Na₃Mn₂Co₂P₄ (sodium manganese cobalt phosphide) in I4mm, No. 107
functional: r2SCAN
total magnetic moment per atom: 0.1 μ_B/atom

defect chalcopyrite manganese selenogallate
functional: r2SCAN
theoretical lowest direct bandgap: 2.09 eV
observed: band gap 2.67 eV (defective chalcopyrite, single crystal, 0 K, temperature-dependent optical absorption)

MnPdF₆ (manganese palladium fluoride) in Fm3̄m, No. 225
functional: PBE
maximum on-site magnetic moment: 2.63 Bohr magnetons
magnetization: 0.47 T
FM stabilisation energy against the most favourable competing order: 49.6 meV per magnetic atom

Ba₂Ca(BO₃)₂ in R3̄m, No. 166
functional: r2SCAN
crystallographic density Dx: 4.72 g/cm^3
atomisation energy per atom: 6.33 eV/atom

Fe₃Br₅F in P31m, No. 157
functional: r2SCAN+U+rVV10
heat of formation: -1.1 eV/atom

δ3-molybdenum mononitride
functional: PBE
shear modulus G: 211 GPa
elastic modulus (E): 522 GPa
observed: shear modulus 190 GPa (ultrasonic sound velocities)

TiPdGe (titanium palladium germanide) in P6̄2m, No. 189
functional: PBE
total magnetic moment per atom: 0.0 μ_B/atom

TmIr2 in Fd-3m
functional: PBE
average volume per atom: 18 Å³/atom
observed: volume 17.42 Å³/atom (diffraction)

CuFeCr₄S₈ (copper iron chromium sulfide) in F4̄3m, No. 216, transition: Curie
functional: r2SCAN linear response, Monte Carlo
linear-response Curie temperature TC: 348 K
observed: Fe0.5Cu0.5Cr2S4 (alloy, spinel, Fd-3m): Curie temperature 360 K

Ti4F9 in Pm-3m
functional: r2SCAN+U
heat of formation: -3.3 eV/atom

Li₂BaCl₄ (lithium barium chloride) in I4̄2m, No. 121, compare: mixture
functional: RPBE against the same mixture
RPBE energy relative to the mixture of competing phases: 102 meV atom⁻¹

rock-salt SnSe in Fm-3m
functional: HSE06
theoretical band gap: 0.0 eV
observed: SnSe (Pnma): band gap 0.92 eV (single crystal, grown by chemical vapour transport)